Calculations on ordered AlP0.5As0.5 (space group R3m) (biaxial ε∥ = -1.2%, (0001) plane) with DFT (PBE) yield a volume of 21.8 Å³/atom. With MACE-MPA-0 (machine-learned potential), we obtain for LaAsO3 (space group P21/m) a volume of 14.6 Å³/atom. Calculations on ferroelectric LiNbO3 (-1% [11-20] uniaxial strain) with DFT (PBEsol) yield a volume of 10.5 Å³/atom. In the lab, unstrained LiNbO3 (R3c) shows a volume of 10.62 Å³/atom (293 K, diffraction). With PBE+D3(BJ), we obtain for ordered VS1.5Te0.5 (space group P3m1) a volume of 18.1 Å³/atom. With DFT (PBEsol), we obtain for AuCu5Cl6 (space group P3m1) a volume of 19.4 Å³/atom. With DFT (PBE), we obtain for LaSc2F9 (space group Cmmm) a volume of 19.9 Å³/atom. With MACE-MPA-0 (machine-learned potential), we obtain for K2TiF6 (space group P-3m1) a volume of 15.6 Å³/atom. In experiments on it, the volume is 14.63 Å³/atom (diffraction). Calculations on ceria (CeO2) with SCAN yield a volume of 13.4 Å³/atom. In experiments on it, the volume is 13.19 Å³/atom (295 K, diffraction). With PBEsol+U, we obtain for CaCo2S4 (space group Fd-3m) a volume of 18.3 Å³/atom. With PET-OMAD-S (machine-learned potential), we obtain for TiGe (space group F-43m) a volume of 24.0 Å³/atom. Calculations on demicheleite-(Cl) (BiSCl) (biaxial ε∥ = +0.5%, (001) plane) with r2SCAN+D3(BJ) yield a volume of 25.8 Å³/atom. In experiments on unstrained BiSCl (Pnma), the volume is 25.79 Å³/atom (diffraction). With PET-OMat-S (machine-learned potential), we obtain for Y2TaNbO8 (space group Immm) (20 GPa) a volume of 12.3 Å³/atom. With PET-MAD-S 1.6+D3(BJ) (machine-learned potential), we obtain for ordered AlSe0.75S0.25 (space group P3m1) a volume of 24.1 Å³/atom. With PBE+U, we obtain for Ba4MoMn3O12 (space group Im-3m) a volume of 13.2 Å³/atom. With DFT (PBE), we obtain for Sc4YN5 (space group I4/mmm) (+1% uniaxial strain along [001]) a volume of 12.3 Å³/atom. With PBEsol+SOC, we obtain for PbBi2Te4 (space group I-4m2) (3 GPa) a volume of 32.9 Å³/atom.